PET-OMAD-S (machine-learned potential) run on BaAlGe [P-6m2] finished: formation energy from the elements = -0.49 eV per atom
LDA (VWN) run on half-Heusler LiZnP finished: directionally averaged hole effective mass (harmonic mean) = 0.213 m_0
DFT (PBEsol) run on GaAl2P2Sb [P3m1], ε_[0001] = +1%, uniaxial finished: lattice constant a = 4.008 Å, c = 9.964 Å, ρ_calc = 3.683 g cm⁻³, mean nearest-neighbour distance = 2.415 Å, d_min(P–first shell) = 2.363 Å, maximum distance from P to its first-shell neighbors = 2.428 Å
DFT-LDA run on ZnTe finished: V/N = 27.0 Å³/atom; vs experimental value: volume 28.22 Å³/atom (diffraction)
DFT (PBEsol) run on NbAl [I41/amd] finished: C13 = 100.5 GPa, C33 = 253.1 GPa, C44 = 66.84 GPa, νH = 0.323
HSE06 hybrid DFT run on Al2BP3 [I-4m2], ε_[100] = -1%, uniaxial finished: theoretical bandgap = 1.53 eV
DFT (PBEsol) run on BeZnS2 [P3m1] (remark: without LO-TO splitting) finished: maximum zone-center phonon frequency (no LO-TO splitting) = 567 cm^-1
r2SCAN meta-GGA run on rock-salt TiN [Fm-3m], at 1.5 GPa finished: λ = 0.750, mean free path of electrons at 300 K = 3.792 nm
r2SCAN meta-GGA run on hcp Zn [P63/mmc], ε_[11-20] = +2.4%, uniaxial finished: DOS near EF (about ±0.2 eV) = 0.203 states/eV per atom, average Fermi velocity = 13.63 10⁵ m/s, direction-averaged ωp = 9.143 eV, mean ρ0 × λ over crystal directions = 9.281 10⁻¹⁶ Ω m²; vs experimental value: unstrained Zn (P63/mmc): plasma energy 10 eV
DFT (PBEsol) run on NiAs-type ScTe [P63/mmc] finished: DOS near EF (about ±0.2 eV) = 0.791 states/eV per atom, average Fermi velocity = 3.118 10⁵ m/s, Hill shear modulus = 35.98 GPa, aggregate Young's modulus Y (VRH) = 92.23 GPa, C11 = 97.97 GPa, C12 = 39.08 GPa
DFT (PBEsol) run on Ag4BrCl3 [Pm-3m] finished: V/N = 20.9 Å³/atom
DFT (PBEsol) run on cubic CdS [F-43m] finished: Hill shear modulus = 17.51 GPa, aggregate Young's modulus Y (VRH) = 47.95 GPa, total energy per atom referenced to the wurtzite (B4) structure = 1.48 meV atom⁻¹, νH = 0.369, longitudinal sound velocity vl (polycrystalline) = 4.185 km s⁻¹; vs experimental value: CdS (P63mc): Young's modulus 45 GPa, Poisson's ratio 0.38, longitudinal speed of sound 4.5 km/s (300 K); CdS (hexagonal, P63mc): shear modulus 15 GPa (polycrystal, 293 K)